Computed values

Calculations on a free-standing 2D crystal of BiBr₃ (space group C2/m) (1 layer) with PBEsol+D3(BJ) yield an average electron effective mass of 0.50 m0.
Calculations on a (100)-oriented slab of CoRuGeSi (about 14 Å thick (on the ordered crystal's own axes)) with r2SCAN yield a N(E) within ~0.2 eV of EF of 0.380 states/eV per atom, a near-EF spin polarization of -3.96 % and a maximum spin magnetic moment on a single atom of 1.021 μ_B.
Calculations on neutral Oᵢ in ordered Ga₀.₅Al₀.₅N (space group P3m1) (48-atom cell, from the pure elements) with MACE-MPA-0 (machine-learned potential) yield an E_f of 1.3 eV.
Calculations on a free-standing 2D crystal of NiTe (space group R3̄m) (1 layer) with LDA yield an E_form of 0.1 eV per atom.
With PET-OMat-S (machine-learned potential), we obtain for Cd₃ZnTe₃Se (space group R3m) a Hill shear modulus of 15.51 GPa, a Young's modulus (Voigt–Reuss–Hill average) of 41.02 GPa, a Γ-point frequency of the computational cell's topmost phonon branch of 165.5 cm-1 and a formation energy referenced to the P4̄3m phases of ZnCd₃Te₄ and ZnCd₃Se₄ of 9.746 meV per atom.
Calculations on the (010) face of alumotantite (TaAlO₄) (5.6 Å film) with HSE06@PBE yield a calculated direct gap Eg,dir of 6.317 eV.
Calculations on HfTaSi (space group Pnma) with PET-MAD-S 1.6 (machine-learned potential) yield a volume per atom of 17 Å^3/atom.
With PBE, we obtain for the (010) WNb surface (space group Cmmm) (6.7 Å film) a calculated band gap of 0.0 eV.
Calculations on TiSc₂SiO₇ (space group Cm) with rigid-ion Morse (force field) yield a volume per atom of 12 Å^3/atom.
With LDA, we obtain for a free-standing 2D crystal of Sb₂SSeI₂ (space group Pmc2₁) (2 layers) an electron affinity of 4.6 eV.
With optB86b-vdW, we obtain for the (010) surface of Ga3AlS6 (space group Cm) (7.3 Å film) (remark: doubtful: the cells may differ in a second way, such as a distortion that only some of them made, so their differences needn't come from the stated change) an electron affinity of 4.2 eV.
With PBE, we obtain for a neutral W vacancy (site 2 of 2) in W3MoSi8 (space group Pmmm) (24-atom cell) a N(E) within ~0.4 eV of EF of 0.159 states/eV per atom.
Calculations on the (100) NiIrSi₂ surface (space group Pmn2₁) (5.2 Å film) with PBE yield an avg. NN distance rNN of 2.311 angstrom, a film thickness (nucleus to nucleus) of 3.424 angstrom and a minimum interatomic distance of 2.269 angstrom.
Calculations on P_{Te} in wurtzite MgTe (1 in 18) with HSE03 (remark: doubtful) yield a net spin magnetisation per cell of 1 μ_B.
Calculations on AlGaInAs₃ (space group Pm) with r2SCAN+D3(BJ) (remark: doubtful: it includes the strain energy of another functional's geometry) yield an E_form of -0.5 eV per atom.
Calculations on ordered Sn₀.₂₅Ge₀.₇₅ (space group P3m1) with PBE yield an E_form of 0.1 eV per atom.
With optB88-vdW, we obtain for the (101̄0) VGaC₂ surface (space group P6₃mc) (14.3 Å film) a calculated direct gap Eg,dir of 0.180 eV.
Calculations on neutral V_{Ba} in Ag₂Ba₂CS (space group P6̄m2) (24-atom cell, from the pure elements) with MACE-MPA-0 (machine-learned potential) yield an E_f of 1.4 eV.
With LDA, we obtain for a neutral N vacancy (next to 3 Si) in Ge3Si3N8 (space group P-6) (28-atom cell) a maximum spin magnetic moment on a single atom of 0.243 μ_B.
Calculations on β-Sn₃N₄ with LAK yield a calculated direct gap Eg,dir of 0.569 eV. In the lab, Sn3N4 (Fd-3m) shows a band gap of 1.6 eV (powder, soft X-ray absorption and emission spectroscopy).
With LDA, we obtain for a free-standing 2D crystal of Nb₂PdS₆ (remark: doubtful) a workfunction of 5.9 eV.
With SCAN, we obtain for neutral Hᵢ in fcc Cu (27-atom cell) a N(E) within ~0.4 eV of EF of 0.276 states/eV per atom.
With PBE, we obtain for Ti₆CN₅ (space group C2/m) an a-axis lattice constant of 5.221 angstrom, a length of lattice vector b of 9.039 angstrom, a c of 5.220 angstrom, a density ρ of 5.281 g/cm^3, an avg. NN distance rNN of 2.110 angstrom and a lattice parameter β (conventional cell) of 109.5 deg.
With PBEsol, we obtain for the (100) Hf₄CN surface (space group Cmmm) (7.5 Å film) a N(E) within ~0.2 eV of EF of 0.794 states/eV per atom.
With MACE-MPA-0 (machine-learned potential), we obtain for a neutral Zn vacancy (site 2 of 3) in Zn3InAlO6 (space group R3m) (33-atom cell, from the pure elements) an E_f of 5.2 eV.
With PBEsol, we obtain for Hf₂CH (space group R3̄m) an a-axis lattice constant of 3.280 angstrom and a c of 15.49 angstrom.
Calculations on the (110) rock-salt ScN surface (space group Fm3̄m) (6.3 Å film) with revPBE (remark: doubtful: it includes the strain energy of another functional's geometry) yield a surface energy γ of 2.5 J m-2.
With HSE06, we obtain for the (10-10) surface of wurtzite InN (space group P63mc) (9.3 Å film) a calculated band gap of 1.0 eV. Experiment gives bulk InN (wurtzite, P63mc) a band gap of 0.7 eV (298 K, approximate).
With r2SCAN+rVV10, we obtain for neutral Agᵢ in Ag₂S (space group Cmcm) (under -1% of biaxial strain in the (001) plane, 24-atom cell, S-rich) (remark: doubtful: it includes the strain energy of another functional's geometry) an E_f of 1.2 eV.
Calculations on NbScO₄ (space group I4₁/a) with PBE yield a volume per atom of 11 Å^3/atom.
Calculations on the (001) rock-salt LiBr surface (13.5 Å film) with PBEsol yield an electron affinity of 1.7 eV.
Calculations on the (100) Al₂Ga surface (space group C2/m) (7.0 Å film) with PBE yield a calculated band gap of 0.0 eV.